## niobium nitride (NbN) (P6_3mc)
r2SCAN results
volume: 13 Å³ per atom
observed: NbN (Fm-3m): volume 10.52 Å³/atom (diffraction)

## W3MoTe8 (P-6m2), +2.4% uniaxial strain along [11-20]
PBEsol results
remark: doubtful
electron effective mass: 0.49 electron masses

## LaTaP2F2 (R-3m)
PBE results
volume: 19 Å³ per atom

## 2H-lead iodide, -3.6% biaxial strain in the (0001) plane
PBEsol+D3(BJ) results
hole mass (harmonic mean over directions): 0.376 m_e
energy relative to the unstrained cell: 9.599 meV/atom
mean in-plane stress, positive in tension: -1.166 GPa

## alpha-zinc chloride
PBE results
lattice constant c: 10.07 Å
density: 2.633 g/cm³
mean distance to the nearest neighbour: 2.301 Å
observed: a = 5.398, c = 10.33 Å (powder, X-ray diffraction), density 2.91 g/cm³ (α)

## wurtzite AlN (P63mc), -0.5% biaxial strain in the (10-10) plane
B3LYP results
theoretical band gap: 6.1 eV
observed: unstrained AlN (hexagonal, P63mc): band gap 6.0 eV

## RbNaCO3 (P3m1), -1% uniaxial strain along [0001]
HSE06@PBE results
theoretical smallest direct gap: 4.757 eV

## Ni2Au2In3Sn3 (P3m1), -0.8% biaxial strain in the (10-10) plane
SevenNet-l3i5 (machine-learned potential) results
energy relative to the unstrained cell: 0.642 meV/atom
mean in-plane stress, positive in tension: -0.598 GPa

## GeWO5 (I4mm)
HSE06@PBE results
theoretical smallest direct gap: 4.138 eV

## Sr2MnAlO6 (P4/mmm)
PBEsol results
density of states within about 0.2 eV of the Fermi level: 0.564 states/eV per atom
spin polarisation near the Fermi level: 63.23 %
largest spin moment on one atom: 2.094 μB

## ScInGaAlO6 (R3), +3% biaxial strain in the (0001) plane
PET-OMAD-S (machine-learned potential) results
volume: 11 Å³ per atom

## delta-WN (P-6m2), -3% biaxial strain in the (0001) plane
PET-MAD-S 1.6 (machine-learned potential) results
volume: 10 Å³ per atom
observed: unstrained WN (P-6m2): volume 10.23 Å³/atom (diffraction)

## CuRu2P2I2 (F-43m), +1% uniaxial strain along [111], other dimensions held
PBE results
density of states within about 0.4 eV of the Fermi level: 0.442 states/eV per atom
energy relative to the unstrained cell: 0.561 meV/atom

## MnVP2 (Pmn2_1), -3% uniaxial strain along [100], other dimensions held
RPBE results
density of states within about 0.2 eV of the Fermi level: 0.760 states/eV per atom

## Cd2SeTe (P-4m2)
PBEsol+D3 results
remark: doubtful: it includes the strain energy of another functional's geometry
energy relative to the R-3m structure: -52.48 meV/atom

## hexagonal close-packed aluminum
PBE results
elastic constant C13: 53.83 GPa
elastic constant C33: 103.7 GPa
elastic constant C44: 8.90 GPa
Poisson's ratio (Hill average): 0.389
longitudinal speed of sound in a polycrystal: 6.062 km/s
transverse speed of sound in a polycrystal: 2.587 km/s
observed: Al (Fm-3m): Poisson's ratio 0.33 (cast), longitudinal speed of sound 6300 m/s (typical value), transverse speed of sound 3.04 km/s (approximate)